DFT results

[HSE] GaAgTe2 (R3m, #160), in the unit cell of AgInTe2: softest optical mode frequency at q = 0 (negative if unstable) = 37.10 cm^-1
[PET-OMat-S (machine-learned potential)] CdCN2 (R-3m, #166): isotropic average of the lattice thermal conductivity tensor at 300 K = 4.352 W m-1 K-1, lattice thermal conductivity perpendicular to the c axis at 300 K = 3.723 W m-1 K-1, c-axis component of the lattice thermal conductivity tensor at 300 K = 5.611 W m-1 K-1, average lattice thermal conductivity of the isotopically pure crystal at 300 K = 4.373 W m-1 K-1
[TM] ZnLa3N (P4/mmm, #123): density of electronic states g(E) within roughly 0.2 eV on either side of the Fermi level = 0.922 states/eV per atom
[r2SCAN+D3(BJ)] bismuthinite (Bi2S3), uniaxial strain ∥ [001]: -1.6%: lattice parameter a = 11.41 Å, lattice parameter b = 3.997 Å, lattice parameter c = 10.90 Å, ρ = 6.870 g/cm3, mean nearest-neighbour distance = 2.660 Å, shortest Bi–neighbor distance in the first coordination shell = 2.614 Å; vs measured: Bi2S3 (Pnma): a = 11.316, b = 3.971, c = 11.178 Å (diffraction, on the paper's own axes); unstrained Bi2S3 (bismuthinite, Pnma): density 6.81 g/cm³ (calculated from cell, X-ray)